DFT results

In2PAs (P-4m2) | PET-OMAD-S (machine-learned potential) | V/N 27 Å³/atom
MnNi2Si (Fm-3m) | DFT-r2SCAN | V/N 11 Å³/atom
LaYS3 (lanthanum yttrium sulfide) (P3m1), uniaxially strained by +2.4% along [0001] | PET-OMAD-S (machine-learned potential) | V/N 24 Å³/atom
Ni (I4/mmm) | DFT-r2SCAN (remark: doubtful) | spin polarization near EF -72.03 %
WTeO6 (P4/mmm), 15 GPa | r2SCAN+SOC | V/N 13 Å³/atom
Mn6InGaC2 (P4/mmm) | SevenNet-0 (machine-learned potential) | V/N 12 Å³/atom
BiSbSe3, sheet | PBE0@PBE | calculated minimum direct energy gap 1.902 eV
ScSr2S3F (I4mm), 4.5 GPa | DFT-HSE06 | calculated minimum direct energy gap 2.787 eV
Rb2Sn2O5 (rubidium tin oxide) (P4/mmm) | SevenNet-l3i5 (machine-learned potential) (remark: without LO-TO splitting) | highest phonon wavenumber at q = 0 (without LO–TO splitting) 676 cm-1
CdZnS2 (cadmium zinc sulfide) (P3m1), +1% biaxial strain parallel to (0001) | DFT-PBEsol | εzz (z normal to the (0001) plane) -0.743 %
Ge3SiO8 (P2/m) | PW91 | calculated Eg 1.9 eV
Ti-Fe-Pb compound Ti4FePb2 (I4/mcm) | DFT-PBE | V/N 20 Å³/atom
ThSb2 (thorium antimonide) (P4/nmm) | BLYP | V/N 32 Å³/atom; vs measured: volume 28.97 Å³/atom (diffraction)
CoPt2Ni2Si4 (cobalt platinum nickel silicide) (P3m1), uniaxially strained by +1% along [0001], zero transverse strain | DFT-PBEsol | N(E) within ~0.2 eV of EF 0.477 states/eV per atom | E_strained − E_unstrained 0.554 meV/atom | uniaxial stress (+ tensile, − compressive) 1.571 GPa
Sb2GeO5 (Cmc21), +0.75% [100]/[001] shear strain | HSE06@PBE | calculated Eg 3.4 eV
Hf3ZrS8 (hafnium zirconium sulfide) (P-4m2) | HSE06@PBE | calculated Eg 1.6 eV